With r2SCAN+rVV10, we obtain for KLiZn2As2 (space group P-3m1) a theoretical band-gap energy of 0.73 eV.
Calculations on Ta2O3Cl3 (space group Amm2) with HSE06 hybrid DFT yield a theoretical band-gap energy of 1.89 eV.
Measurements on Ge2SeS (alloy, Pnma) find a band gap of 1.28 eV (optical absorption). Calculations on Ge₂SeS (space group P2₁/m, No. 11) with HSE06 hybrid DFT yield a theoretical band-gap energy of 1.53 eV.
Calculations on defect pyrochlore thallium metaniobate with r2SCANh yield a theoretical band-gap energy of 1.08 eV.